## rhombohedral K1 O3 Rb1 Sn2 in R-3m
DFT-PBEsol results
remark: doubtful
mean electronic relative permittivity: 5.271
long-wavelength refractive index (mean over directions): 2.296

## monoclinic Hf2 Nb2 S10 Zr1 in Cm, freestanding sheet, 1 monolayer
DFT (LDA) results
remark: doubtful
density of states within about 0.2 eV of the Fermi level: 0.354 states/eV per atom

## R8 Si(11-20), 7.1 Å slab, dangling bonds saturated with H
AM05 results
calculated band gap: 1.4 eV
observed: bulk Si (Fd-3m): band gap = 1.17 eV (0 K)

## LaBiO3 in R3c, Sn substituting for Bi, 1 in 6
DFT-PBE results
net spin moment of the cell: 1 μB
largest spin moment on one atom: 0.315 μB

## Cl1 Li1, (110) thin film, ~7 Å thick
DFT (r2SCAN) results
calculated band gap: 5.9 eV

## tetragonal Pb1 Sn1 Te2 in P4/mmm
LAK results
calculated smallest direct gap: 0.220 eV

## rhombohedral Al3 In3 O12 Sc2 in R3
MACE-MPA-0 (machine-learned potential) results
volume: 11 Å³ per atom

## tetragonal Co8 Fe1 S5 Se3 in I4mm
PET-OMat-S (machine-learned potential) results
transverse speed of sound in a polycrystal: 2.711 km/s
elastic Debye temperature: 368.4 K

## Pb2HfTiO6 in Pm, neutral O vacancy (next to 2 Ti), 30-atom cell
DFT-PBE results
mean outward shift of the defect site's first shell of neighbours: 0.209 Å
largest shift of a host atom: 0.255 Å

## orthorhombic K2 O3 Sn1 in Pnma
DFT-PBEsol results
volume: 17 Å³ per atom
observed: volume = 17.66 Å³/atom (diffraction)

## NiO in Fm-3m, (001) surface, 6.3 Å film
revPBE results
remark: not the ground state; doubtful
spin polarisation near the Fermi level: -11.69 %

## tetragonal Ge2 Hf1 O8 Zr1 in I-4
DFT-PBEsol results
formation energy: -2.7 eV per atom

## monoclinic Al4 Ge1 O8(001) in C2/m, t_film = 7.6 Å
rigid-ion Morse (force field) results
surface energy: 2.2 J/m²

## Nb3In in Pm-3n, neutral In-on-Nb antisite, 32-atom cell
DFT-PBEsol results
density of states within about 0.4 eV of the Fermi level: 1.049 states/eV per atom

## trigonal As2 Be1 Ge1 in P3m1, neutral As antisite on the Ge site (As_Ge), 36-atom simulation cell, with respect to the elemental phases
DFT-PBEsol results
formation energy: 0.9 eV

## tetragonal Ge1 Si1 W1 in I4mm
DFT-PBE results
density of states within about 0.2 eV of the Fermi level: 0.158 states/eV per atom
mean Fermi velocity: 4.998 10⁵ m/s

## rhombohedral Ge1 Sb2 Sn1(11-20) in R3m, t_film = 4.8 Å
DFT-PBEsol results
mean distance to the nearest neighbour: 2.807 Å
distance between the film's outermost nuclei: 3.151 Å
shortest distance between two atoms: 2.754 Å

## GaAlAsSb in P3m1
DFT-PBE results
remark: doubtful: it includes the strain energy of another functional's geometry
formation energy: -0.3 eV per atom

## L10 FeNi(110), t_film = 8.7 Å
PET-OMat-S (machine-learned potential) results
surface energy: 2.5 J/m²

## defect chalcopyrite CdAl2S4 in I-4, substitutional In impurity at the Cd site (In_Cd), 1 in every 5 substituted
DFT-PBE results
net spin moment of the cell: 0.926 μB
largest spin moment on one atom: 0.317 μB

## trigonal Al2 Ga1 Si1 Sr1(11-20) in P-3m1, t_film = 8.4 Å
DFT (r2SCAN) results
density of states within about 0.2 eV of the Fermi level: 0.349 states/eV per atom

## orthorhombic O4 Ta1 V1(100) in Cmmm, t_film = 6.6 Å
PET-OMat-S (machine-learned potential) results
surface energy: 1.2 J/m²

## hexagonal N1 Zr1(10-10) in P63/mmc, t_film = 8.3 Å
DFT-PBE results
density of states within about 0.2 eV of the Fermi level: 0.388 states/eV per atom

## orthorhombic C1 Hf4 N1(010) in Cmmm, t_film = 15.1 Å
SevenNet-l3i5 (machine-learned potential) results
surface energy: 1.2 J/m²

## tetragonal Co3 Fe2 Pt3 in P-4m2, substitutional Cu impurity at the Fe site (Cu_Fe) (next to 8 Co and 4 Pt), 12.5% Cu doping
DFT-PBEsol results
lattice constant a: 3.698 Å
lattice constant c: 7.344 Å
mean distance from the doped site to its 12 nearest neighbours: 2.584 Å
change in volume per atom: -0.076 %

## B-Ta2O5
DFT-PBE results
remark: doubtful: it includes the strain energy of another functional's geometry
formation energy: -2.8 eV per atom
observed: Ta2O5 (phase not stated): formation enthalpy = -486 kcal/mol (298 K)

## monoclinic Mo1 S2 Te2 W1 in Cm
SCAN results
electron effective mass: 0.55 electron masses

## orthorhombic Al1 Cu3(001) in Pmmn, t_film = 9.0 Å
DFT (r2SCAN) results
work function: 4.6 eV

## orthorhombic S3 Sc2 in Fddd, substitutional Pb impurity at the Sc site (Pb_Sc) (site 2 of 2), 1 in every 16 substituted
DFT (r2SCAN) results
calculated widest gap near the Fermi level: 0.730 eV
calculated gap between filled and empty levels: 0.000 eV
observed: undoped S3 Sc2 (Fddd): band gap = 2.78 eV

## monoclinic Cd1 Hg1 S3 Zn1(010) in Cm, t_film = 6.1 Å
DFT-PBE results
surface energy: 0.3 J/m²

## zinc-blende SiGe(110), 15.9 Å slab, dangling bonds saturated with H
DFT-PBEsol results
calculated smallest direct gap: 0.757 eV

## trigonal Ge2 Sr1 in P-3m1, substitutional Ca impurity at the Sr site (Ca_Sr), 1 in every 9 substituted
DFT (r2SCAN) results
remark: doubtful: it includes the strain energy of another functional's geometry
substitution energy: 0.2 eV